Simulation summary

Rb2NaZnF6 [Fm-3m] / hybrid DFT (HSE06) / cell volume per atom 15.5 Å3/atom
Ge6SiC [P3m1], -0.75% equibiaxial strain in (0001) / DFT (r2SCAN) / cell volume per atom 19.5 Å3/atom
PtAg2Cu [Cmmm] / DFT (r2SCAN) / cell volume per atom 15.4 Å3/atom
In3AlP2Sb2 [P3m1] / DFT (PBEsol) / cell volume per atom 28.5 Å3/atom
SrCo3Ga2 [P6/mmm] / hybrid DFT (HSE06) (remark: doubtful) / cell volume per atom 17.7 Å3/atom
AuCuIn2O4 [P-6m2], at p = 4 GPa / r2SCAN+SOC / cell volume per atom 13.8 Å3/atom
Au4Se4Br3F [P1] / DFT (r2SCAN) / cell volume per atom 28.4 Å3/atom
Ti2TaWN2 [P4mm] / hybrid DFT (HSE06) / cell volume per atom 12.2 Å3/atom
HfTaGe [P4/nmm] / DFT (r2SCAN) / cell volume per atom 18.2 Å3/atom
Rb2TlI3 [Immm], +0.75% biaxial strain in the (001) plane / DFT (r2SCAN) / cell volume per atom 48.7 Å3/atom
Ag3AuTeSe [R3] / DFT (LDA) / cell volume per atom 22.3 Å3/atom
BeAl2Te2Se2 [P1] / r2SCAN+rVV10 / cell volume per atom 25.3 Å3/atom
BaCuGe3 [I4mm] / MACE-MPA-0 (machine-learned potential) / cell volume per atom 22.0 Å3/atom
CaPd2AsP3 [Imm2], +1.2% equibiaxial strain in (001) / DFT (r2SCAN) / cell volume per atom 20.2 Å3/atom
AgCaAsO4 [I-4] / DFT (PBEsol) / cell volume per atom 17.2 Å3/atom
VTa2Nb2 [P-1] / hybrid DFT (HSE06) / cell volume per atom 17.1 Å3/atom
RhGaBr6 [C2] / r2SCAN+D3(BJ) / cell volume per atom 26.9 Å3/atom
LaAuAgGe2 [I-4m2] / MACE-MPA-0 (machine-learned potential) / cell volume per atom 21.3 Å3/atom
SnGe6S3Te4 [Cm] / DFT (PBEsol) / cell volume per atom 24.1 Å3/atom
CdGe2Cl6 [C2/m] / DFT (LDA) / cell volume per atom 23.2 Å3/atom
CoAlSi [P21/m] / DFT (r2SCAN) / cell volume per atom 13.4 Å3/atom
cubic perovskite calcium tin oxide / DFT (r2SCAN) / cell volume per atom 13.0 Å3/atom [lab value: volume 10.97 Å³/atom (diffraction)]
AgAlP2Se5S [P1] / r2SCAN+D3(BJ) / cell volume per atom 22.9 Å3/atom
FeNi2Te4 [C2/m], +1% biaxial strain in the (001) plane / CHGNet 0.3.0 (machine-learned potential) / cell volume per atom 20.4 Å3/atom